Calculated properties

compound  symmetry  case  method  remark  result  experiment
Ru2SrGeAs  Cm, #8  -  PET-OMAD-S (machine-learned potential)  -  shear modulus (VRH average) 56.84 GPa; Hill Young's modulus EH 141.1 GPa; frequency of the highest optical mode at Γ in the computed cell 280.8 cm⁻¹; energy relative to the I4mm ordering 10.75 meV/atom; Voigt-Reuss-Hill Poisson ratio ν_VRH 0.241; vL (polycrystal) 4.638 km s⁻¹  -
ZnPd4Sr2Ge3  P-4m2, #115  -  SevenNet-0 (machine-learned potential)  -  cell volume per atom 20.2 Å3/atom  -
NiPt2Fe  P4/mmm, #123  -  DFT (PBEsol)  -  cell volume per atom 13.1 Å3/atom  -
POF  P21, #4  -  HSE06+D3  -  electron effective mass 1.30 m_e  -
ordered HgSe0.8Te0.2  P3m1, #156  -1% uniaxial strain along [0001]  DFT (r2SCAN)  -  energy relative to the unstrained structure 0.578 meV/atom; uniaxial stress σ (positive in tension) -0.574 GPa  -
Fe2TiB4  Immm, #71  on the lattice of TiIr2B4  DFT (r2SCAN)  -  spin polarisation of the electronic states near the Fermi level -21.83 %; maximum local spin moment 2.522 μ_B  -
InAl2BN4  Cm  -  HSE06@PBE  -  theoretical minimum direct band gap 3.282 eV  -
ytterbium dodecaboride (YbB12)  Fm-3m, #225  -  DFT (r2SCAN)  -  minimum optical phonon frequency ω_min at the Γ point (imaginary modes negative) 51.42 cm⁻¹  -
VSi2  Fm-3m  -  PBEsol+DMFT  -  largest long-lived d-shell local moment in the paramagnetic state 1.060 μ_B; largest equal-time local magnetic moment of any d shell 2.136 μ_B; quasi-particle mass in units of the bare band mass 1.841  -
InAu6Ag2Sb  C2, #5  -  DFT (PBEsol)  -  D(E) averaged from about 0.2 eV below to about 0.2 eV above EF 0.266 states/eV per atom  -
beta-molybdenum digermanide  I4/mmm, #139  +3% uniaxial strain along [100]  PET-OMat-S (machine-learned potential)  -  cell volume per atom 15.6 Å3/atom  unstrained MoGe2 (Pnma): volume = 15.65 Å³/atom (diffraction)
Be2Si2SbAs3  C2, #5  -  hybrid DFT (HSE06)  -  cell volume per atom 20.1 Å3/atom  -
C10H10Au2Cl2N2Se2  P-1, #2  -  r2SCAN+D3(BJ)  doubtful  electron effective mass 4.43 m_e  -
InZn3Ca  I4mm, #107  -1% biaxial strain in the (100) plane  DFT (r2SCAN)  -  ε⊥ (normal to the (100) plane) 1.161 %  -
ScTiP2  R-3m  -  DFT (PBEsol)  -  cell volume per atom 16.4 Å3/atom  -
Ca2MgNi4Sn3  P-4m2  -  WC  -  D(E) averaged from about 0.2 eV below to about 0.2 eV above EF 0.645 states/eV per atom  -
C12H12N2Te2  P-1, #2  -  HSE06+D3(BJ)  -  cell volume per atom 11.2 Å3/atom  volume = 11.63 Å³/atom (93 K, diffraction)
SnMgH6  P312, #149  -  PET-MAD-S 1.6 (machine-learned potential)  -  shear modulus (VRH average) 26.08 GPa; Hill Young's modulus EH 61.59 GPa; C11 59.82 GPa; C12 19.04 GPa; C13 14.63 GPa; C33 73.63 GPa  -
Sn3Se4Te2  P3m1, #156  on the lattice of Mo3Se4Te2  TM  -  D(E) averaged from about 0.2 eV below to about 0.2 eV above EF 0.556 states/eV per atom  -
HfVCN  R3m, #160  -  rev-vdW-DF2  doubtful: it includes the strain energy of another functional's geometry  E_f -1.24 eV per atom  -
Mo2W2S2Te5Se  Cm, #8  -1.5% biaxial strain in the (001) plane  HSE06+D3  -  theoretical band gap 1.32 eV  -
A-type yttrium sesquioxide  P-3m1, #164  -2% uniaxial strain along [11-20]  DFT (PBEsol)  -  hole conductivity effective mass (directional harmonic mean) 0.875 m_e; energy relative to the unstrained structure 1.460 meV/atom; uniaxial stress σ (positive in tension) -1.731 GPa  -
K2S5  C2/m  -  DFT (PBEsol)  without LO-TO splitting  top zone-centre optical mode 485 cm⁻¹  -
Zn3TlInSe6  R3  -  hybrid DFT (HSE06)  -  cell volume per atom 26.3 Å3/atom  -